Calculated properties

cubic Li3SbTe3 (P213, #198)
functional: HSE06
theoretical E_g: 1.79 eV

Sc6RuTe2 (P-62m)
functional: r2SCAN+rVV10
theoretical E_g: 0.00 eV

orthorhombic CuHfKS3 (Cmcm, #63)
functional: HSE06
theoretical E_g: 1.64 eV
experimental value: optical gap 1.7 eV (roughly, at an unstated temperature, by diffuse reflectance, on a powder)

Zr3Sn (Cmcm), no spin
functional: r2SCAN
theoretical E_g: 0.00 eV
experimental value: Zr3Sn (A15, Pm-3n): band gap 0 eV (a metal, no gap)

monoclinic AlCuS6Zn4 (C2, #5)
functional: HSE06
theoretical E_g: 2.70 eV

monoclinic Ag3F7Hf (Cm, #8)
functional: HSE06
theoretical E_g: 3.38 eV

trigonal Ba6Ni2O18SrW3 (P-3m1, #164)
functional: HSE06
theoretical E_g: 4.40 eV

hexagonal Ca2O5Y2 (P63mc, #186)
functional: HSE06
theoretical E_g: 5.37 eV

Sb2SeS2 (Pnma)
functional: HSE06
theoretical E_g: 0.72 eV
experimental value: Sb2SeS2 (alloy, Pnma): band gap 1.42 eV (film, optical transmission)

tetragonal Cu2HgS4Sn (I-42m, #121)
functional: r2SCAN+rVV10
theoretical E_g: 0.00 eV
experimental value: band gap 0.9 eV (powder, diffuse reflectance)

hexagonal Ba3Bi3La2 (P63/mcm, #193)
functional: HSE06
theoretical E_g: 0.00 eV

triclinic I2NbSeTe (P-1, #2)
functional: G0W0 with spin-orbit coupling
theoretical E_g: 1.67 eV

Li3Ga4SbTe6 (R3)
functional: r2SCAN
theoretical E_g: 1.67 eV

monoclinic AlO6Sm3 (P21/c, #14)
functional: r2SCAN+rVV10
remark: 4f levels left out
theoretical E_g: 4.85 eV

cubic F6GaKLiTl (F-43m, #216)
functional: DD-r2SCANH with spin-orbit coupling
theoretical E_g: 7.96 eV

Ga3SiCN3 (Pm)
functional: HSE06
theoretical E_g: 3.85 eV